GGA-PBEsol gives Ru2Si3 [Pbcn] a calculated Eg^dir of 0.55 eV. Experimentally, it has a band gap of 0.84 eV (single crystal, photothermal deflection spectroscopy).

HSEsol gives monoclinic BiCdClO2 [P21/m] a calculated Eg^dir of 4.28 eV.

GGA-PBEsol gives orthorhombic Ba5In4S7Te4 [Imm2] a calculated Eg^dir of 1.23 eV. Measurements on it find a band gap of 2.13 eV (optical absorption edge).

HSE predicts that pyrite-type OsTe2 has a calculated Eg^dir of 0.69 eV.

vdW-DF-cx gives orthorhombic perovskite O3SrZr [Pnma] a calculated Eg^dir of 3.81 eV.

r²SCAN0 predicts that Na2Be4(B2O5)(BO3)2 [P1] has a calculated Eg^dir of 7.98 eV.

HSE predicts that trigonal Bi4GeTe7 [P-3m1] (geometry: r2SCAN-rVV10) has a calculated Eg^dir of 0.95 eV. As measured, Bi4GeTe7 (P-3m1) has a band gap of 0.21 eV (electrical resistivity).

r²SCAN0 predicts that triclinic InP2Se6Tl [P-1] (geometry: r2SCAN-rVV10) has a calculated Eg^dir of 3.22 eV.

PBEsol-1/2 predicts that α-As2BaZn2 (with r2SCAN cell and atomic positions) has a calculated Eg^dir of 1.36 eV.

DD-RSH-CAM gives Sm2O3 [C2/m] (on the r2SCAN structure) (remark: 4f levels left out) a calculated Eg^dir of 6.63 eV. Experiment gives Sm2O3 (B-form, C2/m) an optical gap of 5.04 eV (film, 298 K, UV absorption edge).

r²SCAN0 predicts that orthorhombic Ag2O4W [Pnn2] has a calculated Eg^dir of 4.43 eV. When Ag2O4W (Pnn2) is measured, the optical gap is 3.22 eV (at an unstated temperature, on a commercial sample).

vdW-DF-cx gives monoclinic Cl4Te [C2/c] a calculated Eg^dir of 3.06 eV.

CAM-B3LYP predicts that hexagonal Mn2Mo3O8 [P63mc] (based on the r²SCAN + U crystal structure) has a calculated Eg^dir of 5.77 eV.

PBE0 predicts that jacobsite (Fe2MnO4) has a calculated Eg^dir of 2.37 eV.

HSE06+D3 gives cubic F3Sc a calculated Eg^dir of 9.37 eV.

SCAN gives rock-salt BaO [Fm-3m] a calculated Eg^dir of 2.35 eV. In the lab, it shows a smallest direct gap of 3.98 eV (NaCl type, single crystal, 2 K, direct gap at X point).